Computed values

K2Mn3F6 (C2/m) was studied in r2SCAN+U, where its net spin moment equals 0.00 μB per atom. inverse trirutile Cr2WO6 was studied in DFT (r2SCAN), where its K0 equals 233 GPa. Within DFT (PBE), Sc3Ir3Si4 (Im-3m) is found to have an enthalpy of formation of -0.60 eV/atom. Gd2AlGe2 (C2/c) was studied in DFT (r2SCAN), where its net spin moment equals 2.97 μB per atom. Cs6GaSb3 (P21/m) (temperature: 300) was studied in Boltzmann equation in PET-MAD, on a structure that the potential relaxed and DFT didn't, where its off-diagonal share of the lattice thermal conductivity at 300 K in an MLIP-based BTE calculation equals 32 %, its four-phonon scattering fraction for heat-carrying phonons at 300 K (BTE, MLIP) equals 13 % and its phonon MFP at 50% of cumulative κL at 300 K from the Boltzmann transport equation with an MLIP equals 9.9 nm. Within DFT (r2SCAN), CoAu2Ga6 (I4/mmm) is found to have an enthalpy of formation of -0.18 eV/atom. LiMn4O8 (I4_1/a) was studied in r2SCAN+U, where its enthalpy of formation equals -1.87 eV/atom. Y2SnSe5 (C2/m) was studied in r2SCAN+rVV10, where its theoretical bandgap energy equals 0.91 eV. CsCl5 (I4/mmm) was studied in DD-r2SCANH with spin-orbit coupling, where its minimum direct energy gap less the fundamental gap with the dielectric-dependent hybrid DD-r²SCANH equals 0.00 eV. Within r2SCAN+rVV10, RaCa2Bi2 (Cmc2_1) is found to have a net spin moment of 0.00 μB per atom. Within DFT (r2SCAN), Na2LiVO4 (Pc) is found to have a volume of 13.0 Å3/atom. Within r2SCAN+rVV10, Ac5SbSe4 (P6_3/mmc) is found to have a theoretical density of 7.94 g/cm3 and a cohesive energy Ec of 5.28 eV/atom. Within DFT (PBE), Sc3SnB4 (P-6m2) is found to have a volume of 13.2 Å3/atom. Mg(ClO4)2·2H2O (P-1) was studied in HSE06+D3, where its theoretical Eg (direct) equals 8.02 eV, its theoretical density equals 2.26 g/cm3 and its E_compound − E_competing phases equals 75 meV per atom. Within DFT (r2SCAN), Y2MgBe4S (R-3m) is found to have a K0 of 85 GPa. Within DFT (PBE), γ-Ni2SiO4 is found to have a volume of 9.6 Å3/atom. Experiment gives it a volume of 9.30 Å³/atom (293 K, diffraction).